First-principles data

crystal	symmetry	case	functional	remark	ω<sub>max</sub>(Γ) [cm^-1]	expt.
TaW<sub>2</sub>	I4/mmm	-	GGA-PBEsol	without LO-TO splitting	210	-
YAg<sub>2</sub>	I4/mmm	at the lattice parameters of ScAg<sub>2</sub>	PET-OMAD-S (machine-learned potential)	without LO-TO splitting	221	-
theta-Al<sub>2</sub>Cu	-	under an applied pressure of 6 GPa	PET-OMAD-S (machine-learned potential)	without LO-TO splitting	356	-
ordered Cd<sub>0.5</sub>Zn<sub>0.5</sub>S	R3m	-	GGA-PBEsol	without LO-TO splitting	324	-
TaNb<sub>2</sub>	Fd-3m	-	GGA-PBEsol	without LO-TO splitting	361	-
LaPS<sub>4</sub>	I-4	-	PET-OMat-S+D3(BJ) (machine-learned potential)	without LO-TO splitting	544	-
CaCu<sub>5</sub>	P6/mmm	at the lattice parameters of SrCu<sub>5</sub>	PET-OMAD-S (machine-learned potential)	without LO-TO splitting	243	-
GaAl2P3	P3m1	-	GGA-PBEsol	without LO-TO splitting	441	-
zinc-blende ZnSe	F-43m	-2% biaxial strain in the (111) plane	GGA-PBE	without LO-TO splitting	206	unstrained ZnSe (zinc blende, F-43m): highest zone-centre phonon = 205 cm⁻¹ (powder, 300 K, Raman scattering)
rock-salt RbBr	-	-	GGA-PBE	without LO-TO splitting	76	RbBr (Fm-3m): highest zone-centre phonon = 88 cm⁻¹ (film, far-infrared transmission)
wurtzite CdSe	-	(0001) biaxial strain, ε = -1%	GGA-PBEsol	without LO-TO splitting	186	-
α-Li<sub>2</sub>O	-	-	PBE+D3(BJ)	without LO-TO splitting	571	highest zone-centre phonon = 520 cm⁻¹ (antifluorite, powder, Raman spectroscopy)